MACE-MPA-0 (machine-learned potential) gives Zr2SiGe in Pmmm a lowest optical phonon at the zone centre (negative if imaginary) of 78.25 cm⁻¹.
PBE+D3 predicts that β-indium monoselenide in P63/mmc, no. 194 (remark: doubtful: it includes the strain energy of another functional's geometry) has a formation energy of -0.53 eV per atom. As measured, InSe (R3m) has a formation enthalpy of -118 kJ/mol (powder, 298 K, standard enthalpy from Barin's thermochemical tables).
PET-MAD-S 1.6+D3(BJ) (machine-learned potential) predicts that a 2D sheet of ordered Sb2S1.5Se1.5 (isotropic in-plane strain of -1%) has an energy relative to the unstrained cell of 1.105 meV/atom and a mean in-plane stress, positive in tension of -0.503 N/m.
PBE gives Ru2Pt in P-3m1, no. 164 (at the lattice parameters of Ru2Co) a calculated band gap of 0.00 eV.